crystal; space group; case; theory; remark; result; observed
AuIn2; Fm-3m; -; PBE; -; "density of states within about 0.2 eV of the Fermi level 0.347 states/eV per atom; mean Fermi velocity 11.72 10⁵ m/s; shear modulus (Hill average) 16.75 GPa; Young's modulus (Hill average) 45.72 GPa; elastic constant C11 77.12 GPa; elastic constant C12 45.91 GPa"; -
MoO3; -; sheet, +1% uniaxial strain in its plane, at right angles to a shortest lattice vector, other dimensions held; HSE03; -; ionization potential 9.50 eV; -
ordered Si0.5Ge0.5; Pmma; +3% (010) biaxial strain; LDA; -; "energy relative to the unstrained cell 21.89 meV/atom; mean in-plane stress, positive in tension 5.345 GPa"; -
gamma'-MoC; P63/mmc; -; r2SCAN; doubtful; density of states at the Fermi level 0.330 states/eV per atom; -
wurtzite AlAs; P63mc; -; PBEsol; -; "lattice constant a 4.008 Å; lattice constant c 6.587 Å; density 3.692 g/cm³; mean distance to the nearest neighbour 2.457 Å"; AlAs (cubic, F-43m): density 3.76 g/cm³ (300 K)
InGaZnO4; R3m; -; r2SCAN; -; hole mass (harmonic mean over directions) 1.199 m_e; -
m-HfO2; -; -3% (100) biaxial strain; HSE06@PBE; -; calculated smallest direct gap 5.848 eV; unstrained HfO2 (monoclinic, P21/c): smallest direct gap 5.61 eV (powder, 300 K, diffuse reflectance)
ordered Ge2.5Si0.5N4; I-4; sheared by +4.5% between the [100] and [001] axes; r2SCAN; without LO-TO splitting; highest zone-center phonon 897 cm-1; -
YSc2In2N5; R-3m; uniaxial [1-100] strain of +1%; PBEsol; -; volume 12.4 Å³/atom; -
ordered Ga0.8Al0.2As; I-4m2; in the Ga4AlP5 lattice; PBE; -; "mean distance to the nearest neighbour 2.383 Å; mean distance from the As site to its 4 nearest neighbours 2.384 Å"; -
GaAl2InO6; R3; sheared by +1.5% between the [1-100] and [0001] axes; HSE06@PBE; -; calculated smallest direct gap 5.114 eV; -
LiFePO4; R-3; +4.5% (0001) biaxial strain; PBE; not the ground state; magnetic moment 0.00 μB/atom; unstrained LiFePO4 (orthorhombic olivine, Pnma): saturation moment per atom 0.6286 μB (single crystal, in a saturating field, 5 K, pulsed-field magnetization)
KLaO2; R-3m; +1.2% (10-10) biaxial strain; LDA; -; strain normal to the (10-10) plane -0.707 %; -
Bi2O2Se; I4/mmm; -0.8% uniaxial strain along [001]; PBEsol+D3(BJ); -; "energy relative to the unstrained cell 0.422 meV/atom; uniaxial stress, positive in tension -0.948 GPa"; -
ordered Hf0.25Zr0.75O2; P-4m2; sheared by +3.6% between the [110] and [001] axes; PBEsol; -; calculated smallest direct gap 4.106 eV; -
Sc2BN3; P63mc; -; LDA; -; electron effective mass 0.42 m_e; -
Ba2ZrPbO6; P4/mmm; +1% (110) biaxial strain; vdW-DF-C09; -; volume 15.6 Å³/atom; -
SiPd; F-43m; -; PBEsol; -; density 5.729 g/cm³; SiPd (Pnma): density 7.69 g/cm³
CuCoAl2; Fm-3m; -; SCAN; -; "density of states within about 0.2 eV of the Fermi level 0.508 states/eV per atom; mean Fermi velocity 5.612 10⁵ m/s"; -
ordered PtS0.5Se1.5; P-1; -; r²SCAN+rVV10; -; density of states within about 0.4 eV of the Fermi level 0.182 states/eV per atom; -
PbCdSeTe; R3m; -; PET-OMat-S (machine-learned potential); -; volume 29.3 Å³/atom; -
KBiTe2; R-3m; +0.8% (0001) biaxial strain; WC; -; electron effective mass 0.14 m_e; -
SnGeSi2O8; Cmm2; (001) in-plane biaxial strain of -3%, no out-of-plane cell relaxation; HSE06@PBE; -; calculated band gap 5.21 eV; -
InB7N8; Cmm2; at 2 gigapascals; LDA; -; volume 9.1 Å³/atom; -